Formula; Symmetry; Case; Method; Remark; top zone-centre optical mode [cm-1]; measured
wurtzite MgS; P63mc; +1.6% biaxial strain in the (0001) plane; DFT-PBEsol; without LO-TO splitting; 331; unstrained MgS (Fm-3m): highest zone-centre phonon 240 cm⁻¹ (infrared spectroscopy)
trigonal Mg2AsCl; No. 156; biaxially strained by -1.2% in the (0001) plane; PBE+D3(BJ); without LO-TO splitting; 353; -
Bi2Ga2As3Br3; -; sheet, on the lattice of Bi2In2As3Br3; rVV10; without LO-TO splitting; 305; -
trigonal K2NaCl3; No. 164; -; DFT-PBE; without LO-TO splitting; 197; -